First-principles data

According to r2SCAN meta-GGA, RuV7 in I4/mmm, No. 139 (-4.5% uniaxial deformation along [001]) has a cell length a of 4.273 Å, a c-axis lattice parameter of 11.36 Å, a ρ_calc of 7.327 g/cm3, an average nearest-neighbor distance of 2.539 Å, a shortest V–neighbor distance in the first coordination shell of 2.529 Å and a distance from V to its farthest first-shell neighbor of 3.024 Å.
According to DFT (PBEsol), Ir3Co4 in R3m has a cell length a of 2.622 Å, a c-axis lattice parameter of 43.30 Å, a ρ_calc of 15.70 g/cm3, an average nearest-neighbor distance of 2.510 Å, a shortest Co–neighbor distance in the first coordination shell of 2.436 Å and a distance from Co to its farthest first-shell neighbor of 2.622 Å.
At the HSE06+D3 level, PtZr3S6Se2 in P3m1, No. 156 ((0001) in-plane biaxial strain of -3%) shows a cell length a of 3.548 Å, a c-axis lattice parameter of 24.39 Å, a ρ_calc of 5.116 g/cm3, an average nearest-neighbor distance of 2.509 Å, a shortest Se–neighbor distance in the first coordination shell of 2.457 Å and a distance from Se to its farthest first-shell neighbor of 2.648 Å.
According to r2SCAN meta-GGA, TaFePb2O6 in P4/mmm, No. 123 ((110) in-plane biaxial strain of -2.4%) (remark: not the ground state) has a cell length a of 3.977 Å, a c-axis lattice parameter of 7.909 Å, a ρ_calc of 9.930 g/cm3, an average nearest-neighbor distance of 2.105 Å, a shortest Fe–neighbor distance in the first coordination shell of 1.988 Å and a distance from Fe to its farthest first-shell neighbor of 2.004 Å.
According to DFT (PBEsol), NiPtCo5Fe5 in Imm2, No. 44 ((001) in-plane biaxial strain of +1%) has a cell length a of 3.948 Å, a b-axis length of 3.952 Å, a c-axis lattice parameter of 17.46 Å, a ρ_calc of 10.09 g/cm3, an average nearest-neighbor distance of 2.413 Å and a shortest Pt–neighbor distance in the first coordination shell of 2.548 Å.
According to DFT (PBEsol), DyPtSb in I-4m2 (+2% uniaxial strain along [001]) has a cell length a of 4.592 Å, a c-axis lattice parameter of 6.689 Å, a ρ_calc of 11.29 g/cm3, an average nearest-neighbor distance of 2.841 Å, a shortest Pt–neighbor distance in the first coordination shell of 2.841 Å and a distance from Pt to its farthest first-shell neighbor of 2.841 Å.
At the DFT (PBEsol) level, PtCo2 in P-3m1, No. 164 shows a cell length a of 2.615 Å, a c-axis lattice parameter of 6.224 Å, a ρ_calc of 14.10 g/cm3, an average nearest-neighbor distance of 2.469 Å, a shortest Co–neighbor distance in the first coordination shell of 2.397 Å and a distance from Co to its farthest first-shell neighbor of 2.652 Å.
At the r2SCAN meta-GGA level, MnGe in P6/mmm, No. 191 (spin polarisation off) shows a cell length a of 4.917 Å, a c-axis lattice parameter of 4.043 Å, a ρ_calc of 7.507 g/cm3 and an average nearest-neighbor distance of 2.462 Å.
According to HSE06 hybrid DFT, Li3RbS2 in C2/m, No. 12 has a cell length a of 15.96 Å, a b-axis length of 4.145 Å, a c-axis lattice parameter of 8.239 Å, a ρ_calc of 2.286 g/cm3, an average nearest-neighbor distance of 2.508 Å and a conventional unit-cell parameter β of 114.7 deg.
Experiment gives Ar (solid, Fm-3m) at ambient pressure a density of 1636 kg/m³, or 1.636 g/cm³. Experiment gives Ar (β (hcp, Mg type), P63/mmc) at ambient pressure a = 3.76, c = 6.141 Å. At the HSE06+D3 level, hexagonal close-packed Ar (external pressure of 1 GPa) shows a cell length a of 3.650 Å, a c-axis lattice parameter of 5.958 Å, a ρ_calc of 1.931 g/cm3, an average nearest-neighbor distance of 3.649 Å, a shortest Ar–neighbor distance in the first coordination shell of 3.649 Å and a distance from Ar to its farthest first-shell neighbor of 3.650 Å.
As measured, unstrained CuPt7 (kitagohaite, Ca7Ge type, Fm-3m) has a = 7.789 Å (powder XRD) and a density of 19.958 g/cm³ (calculated from X-ray cell). At the r2SCAN meta-GGA level, CuPt7 in Fm-3m, No. 225 (+1% uniaxial deformation along [111]) shows a cell length a of 7.822 Å, a ρ_calc of 19.84 g/cm3, an average nearest-neighbor distance of 2.753 Å, a shortest Pt–neighbor distance in the first coordination shell of 2.753 Å, a distance from Pt to its farthest first-shell neighbor of 2.778 Å and an average Poisson strain of -0.326 %.
According to r²SCAN+D3(BJ), MnF6 in R-3, No. 148 has a cell length a of 4.718 Å, a c-axis lattice parameter of 13.02 Å, a ρ_calc of 3.352 g/cm3 and an average nearest-neighbor distance of 1.726 Å.
According to r2SCAN meta-GGA, In4BAs3Sb2 in Cm (-1% biaxial strain in the (001) plane) has a cell length a of 13.99 Å, a b-axis length of 4.189 Å, a c-axis lattice parameter of 10.44 Å, a ρ_calc of 5.761 g/cm3, an average nearest-neighbor distance of 2.463 Å and a shortest Sb–neighbor distance in the first coordination shell of 2.297 Å.
At the r2SCAN meta-GGA level, Bi2In2Au5Co in P3m1, No. 156 shows a cell length a of 4.486 Å, a c-axis lattice parameter of 12.55 Å, a ρ_calc of 12.84 g/cm3 and an average nearest-neighbor distance of 2.751 Å.
At the HSE06 hybrid DFT level, AcLaBa2O4I2 in Pm, No. 6 (Amm2 configuration, 53% heteroatomic pairs) shows a cell length a of 6.093 Å, a b-axis length of 6.094 Å, a c-axis lattice parameter of 7.843 Å, a ρ_calc of 5.928 g/cm3 and an average nearest-neighbor distance of 2.685 Å.
According to DFT (PBEsol), CoLa2CaO6 in R-3, No. 148 has a cell length a of 5.725 Å, a c-axis lattice parameter of 13.20 Å, a ρ_calc of 6.286 g/cm3 and an average nearest-neighbor distance of 2.010 Å.
At the r2SCAN meta-GGA level, NbTaZr2Ge2 in Immm, No. 71 ((001) in-plane biaxial strain of +1.2%) shows a cell length a of 3.893 Å, a b-axis length of 3.939 Å, a c-axis lattice parameter of 14.83 Å, a ρ_calc of 8.784 g/cm3, an average nearest-neighbor distance of 2.791 Å and a shortest Zr–neighbor distance in the first coordination shell of 2.816 Å.
At the r2SCAN meta-GGA level, Re3TaTi in Fmm2, No. 42 (external pressure of 20 GPa) shows a cell length a of 3.061 Å, a b-axis length of 4.424 Å, a c-axis lattice parameter of 21.49 Å, a ρ_calc of 17.97 g/cm3, an average nearest-neighbor distance of 2.619 Å and a shortest Ta–neighbor distance in the first coordination shell of 2.680 Å.
According to r2SCAN meta-GGA, Rh7Sn3 in C2/m (+3% uniaxial strain along [010]) has a cell length a of 14.16 Å, a b-axis length of 4.168 Å, a c-axis lattice parameter of 5.520 Å, a ρ_calc of 11.43 g/cm3, an average nearest-neighbor distance of 2.688 Å and a shortest Sn–neighbor distance in the first coordination shell of 2.614 Å.
In the lab, C5H13Cl3N2Zn (P21) shows a = 7.038, b = 8.117, c = 9.754 Å (293 K, X-ray diffraction, on the paper's own axes). At the HSE06+D3 level, C5H13Cl3N2Zn in P2_1, No. 4 shows a cell length a of 6.939 Å, a b-axis length of 8.062 Å, a c-axis lattice parameter of 9.637 Å, a ρ_calc of 1.741 g/cm3, an average nearest-neighbor distance of 1.259 Å and a conventional unit-cell parameter β of 105.1 deg.
At the r2SCAN meta-GGA level, Hg2Mn2MgTe5 in Cm, No. 8 (ferromagnetically ordered) shows a cell length a of 15.08 Å, a b-axis length of 4.594 Å, a c-axis lattice parameter of 11.18 Å, a ρ_calc of 5.787 g/cm3, an average nearest-neighbor distance of 2.767 Å and a conventional unit-cell parameter β of 119.5 deg.
At the r2SCAN meta-GGA level, Sc2GeO4 in R-3m, No. 166 (external pressure of 6 GPa) shows a cell length a of 3.206 Å, a c-axis lattice parameter of 28.55 Å, a ρ_calc of 4.440 g/cm3, an average nearest-neighbor distance of 2.133 Å, a shortest O–neighbor distance in the first coordination shell of 1.991 Å and a distance from O to its farthest first-shell neighbor of 2.344 Å.
At the r²SCAN+D3(BJ) level, Al3B3N5Sb in Cm, No. 8 (external pressure of 2.5 GPa) shows a cell length a of 15.13 Å, a b-axis length of 2.848 Å, a c-axis lattice parameter of 9.583 Å, a ρ_calc of 3.216 g/cm3, an average nearest-neighbor distance of 1.639 Å and a shortest Al–neighbor distance in the first coordination shell of 1.748 Å.
According to r2SCAN meta-GGA, Ag2Pd5Te in I4mm, No. 107 has a cell length a of 6.740 Å, a c-axis lattice parameter of 5.835 Å, a ρ_calc of 10.97 g/cm3, an average nearest-neighbor distance of 2.657 Å, a shortest Ag–neighbor distance in the first coordination shell of 2.795 Å and a distance from Ag to its farthest first-shell neighbor of 2.917 Å.